First-principles data

Within r²SCAN, Ga$_7$As$_3$Sb$_4$ in R3m is found to have a ΔH$_f$ of -0.29 eV per atom. In$_2$S$_3$ (diindium trisulfide) in Fddd was studied in PBEsol, where its volume per atom equals 22.7 A^3/atom. Experimentally, In2S3 (R-3c) has a volume of 21.83 Å³/atom (diffraction). GaAlN$_2$ in R-3m was studied in HSE06, where its volume per atom equals 8.8 A^3/atom. Sc$_6$N$_3$S$_2$O in C2/m was studied in r²SCAN, where its volume per atom equals 13.3 A^3/atom. Within r2SCAN+SOC, W$_3$S$_8$O in Cmmm (under 8 GPa pressure) is found to have an electronic density of states near the Fermi level (within about 0.4 eV) of 0.479 states/eV per atom. HfMo$_3$ in P4/mmm was studied in PBEsol, where its electrical resistivity at 300 K equals 6.1 μΩ-cm. Within HSE06, Li$_2$CdSnBr$_6$ in R3 ((10-10) plane strained biaxially by +1.5%) (remark: without LO-TO splitting) is found to have a highest Γ-point phonon frequency of 214 cm^-1. Within r2SCAN-L, In$_3$N$_2$As in P3m1 is found to have a volume per atom of 19.4 A^3/atom.